How well do first-principles methods describe Ag3BO3 (R-3c)?

### Volume
| source | value | notes |
|---|---|---|
| SevenNet-0 (machine-learned potential) | 14.57 Å³/atom | calculated |
| HSE06 | 14.12 Å³/atom | calculated |
| r²SCAN | 13.62 Å³/atom | calculated |
| r2SCAN+rVV10 | 13.23 Å³/atom | calculated |
| PBE | 14.38 Å³/atom | calculated |
| expt. | 13.59 Å³/atom | diffraction |

### Lattice constant c
| source | value | notes |
|---|---|---|
| PBE | 14.45 Å | calculated |
| expt. | 13.512 Å | diffraction |

### Lattice constant a
| source | value | notes |
|---|---|---|
| PBE | 9.825 Å | calculated |
| expt. | 9.878 Å | diffraction |